Simulation summary

Se₄TiZr in P4̄m2, no. 115, under 3 GPa pressure | RPBE (remark: doubtful) | electronic DOS in a window of about ±0.2 eV centered on the Fermi energy: 0.098 states/eV per atom
BrNPb₂, 2D sheet | GGA-PBE | calculated energy band gap: 1.00 eV
VMn2Al in Pm-3m | GGA-PBE (remark: doubtful) | ρ: 6.319 g cm⁻³ | mean nearest-neighbour (NN) spacing: 2.483 Å | cell length a: 5.823 Å
CdBeSeTe in P3m1 | GGA-PBE | average electron effective mass: 0.11 m_e
HfGe in Fm-3m | GGA-PBEsol (remark: without LO-TO splitting) | top zone-centre optical mode: 228 cm^-1
Al₂B₂N₃Sb in P3m1, no. 156, under 20 GPa pressure | r²SCAN | electronic DOS in a window of about ±0.2 eV centered on the Fermi energy: 0.138 states/eV per atom
Ga2InN3 in P-3m1 | DFT-LDA | ρ: 8.036 g cm⁻³ | mean nearest-neighbour (NN) spacing: 2.154 Å | cell length a: 3.062 Å | lattice parameter c: 15.08 Å | ⟨dNN⟩ (Ga site, 6-fold coordination): 2.129 Å
beta-silicon nitride | GGA-PBEsol (remark: without LO-TO splitting) | top zone-centre optical mode: 1040 cm^-1 [experimental value: highest zone-centre phonon 1045 cm⁻¹ (beta, ceramic, 300 K, micro-Raman)]
Al₂CoNi in R3m, no. 160 | EAM (force field) (remark: doubtful: it relaxed to a cell whose proportions differ from the given one's by over 8%) | wavenumber of the lowest-lying optical phonon at the Brillouin zone centre (negative if imaginary): 92.57 cm^-1
MoTe₄W, 2D sheet, biaxial strain ε∥ = +1.6% | PET-MAD-S 1.6 (machine-learned potential) | strain energy: 5.902 meV/atom | average in-plane stress (tensile positive): 1.604 N/m
tungsten disulfide, 2D sheet, biaxial strain ε∥ = +2% | GFN1-xTB (tight binding) (remark: without LO-TO splitting) | top zone-centre optical mode: 436 cm^-1
Lu4Ni9As5 in R-3m | GGA-PBE | net magnetic moment μ: 0.00 Bohr magnetons per atom
In₂N₅Sc₂Y in R3m, no. 160, R3m-ordered, unlike-pair fraction 12% | DFT-LDA (remark: doubtful: it includes the strain energy of another functional's geometry) | heat of formation: -1.32 eV atom⁻¹
Br₂Cl₄K₂Os in Imm2, no. 44 | revTPSS | electronic DOS in a window of about ±0.2 eV centered on the Fermi energy: 0.543 states/eV per atom | spin polarisation in the vicinity of the Fermi level: -99.90 % | max. atomic spin moment ms: 1.450 μB
CdMgS₂ in P3m1, no. 156, uniaxial strain ε = -1% along [11̄00] | GGA-PBE | calculated energy band gap: 1.89 eV
tin monoxide, 2D sheet, biaxial strain ε∥ = -1.2% | WC | ionization potential (IP): 5.42 eV